[DFT-HSE06] tetragonal BeCdSi2As4 [I-4]: computed minimum vertical band gap = 1.873 eV
[GW (G0W0@r2SCAN)] tetragonal Sn3GeO8 [P-4m2], (110) in-plane biaxial strain of -1%: computed minimum vertical band gap = 3.847 eV
[B1WC] rhombohedral GaAlN2 [R-3m]: computed minimum vertical band gap = 3.854 eV
[DD-r2SCANH] tetradymite-type Bi2Te2Se, +3.6% shear, axes [11-20] and [1-100]: computed minimum vertical band gap = 0.639 eV [lab value: Bi2Te2Se (R-3m): band gap = 0.3 eV (n-type)]
[optB86b-vdW] monoclinic In2AlP2As [Cm], under 0.5 GPa pressure: computed minimum vertical band gap = 0.808 eV
[DFT-HSE06] rhombohedral NaZnSH [R-3m]: computed minimum vertical band gap = 3.924 eV
[MN12-SX] cubic RhAsSe [P213], +1.5% biaxial (111) strain at constant perpendicular cell length: computed minimum vertical band gap = 2.198 eV
[DFT-HSE06] monoclinic Ca2BiNbO6 [C2/m]: computed minimum vertical band gap = 3.133 eV
[r2SCAN0] Mg3VO4 [P2/c], -3.6% biaxial strain in the (100) plane, other dimensions held: computed minimum vertical band gap = 5.342 eV, largest local spin magnetic moment μ_spin = 2.587 μ_B
[DFT-HSE06] monoclinic Pb3ZnTe4 [C2/m]: computed minimum vertical band gap = 1.167 eV
[DFT-PBEsol] cubic PdTl2F6 [Fm-3m], uniaxial strain ε = -2.25% along [110] (remark: doubtful: two programs disagree under PBEsol): computed minimum vertical band gap = 1.587 eV
[DFT-HSE06] Mg3HgS3Te [Pmm2]: computed minimum vertical band gap = 1.719 eV
[r2SCAN+SOC] trigonal NaCaLaBr6 [P3], (11-20) in-plane biaxial strain of -2.25%: computed minimum vertical band gap = 3.471 eV
[DFT-HSE06] ZrRuIrAl [F-43m]: computed minimum vertical band gap = 0.760 eV
[DFT-HSE06] rhombohedral MgSnS2 [R-3m], under 2 GPa pressure: computed minimum vertical band gap = 0.921 eV
[DD-r2SCANH] cubic Ga3AlN4 [P-43m], (001) in-plane biaxial strain of +0.8%: computed minimum vertical band gap = 3.987 eV [lab value: Ga3AlN4 (alloy, P63mc): band gap = 3.95 eV (film, 106 nm, 300 K, spectroscopic ellipsometry)]